First-principles data

r2SCAN predicts that Mo4Si2CN in P-3m1 (remark: without LO-TO splitting) has an ω_max(Γ) of 590 cm-1.
In the lab, unstrained HfS2 (1T, P-3m1) shows a highest zone-centre phonon of 337.4 cm⁻¹ (single crystal, 300 K, Raman scattering). rVV10 predicts that 1T-hafnium disulfide in P-3m1 (+4.5% shear strain between [1-100] and [11-20]) (remark: without LO-TO splitting) has an ω_max(Γ) of 324 cm-1.
rVV10 predicts that trigonal MoSnSSe3 in P3m1 (remark: without LO-TO splitting) has an ω_max(Γ) of 365 cm-1.
vdW-DF-cx gives tetragonal MgPd2Ga in P4/mmm (remark: without LO-TO splitting) an ω_max(Γ) of 298 cm-1.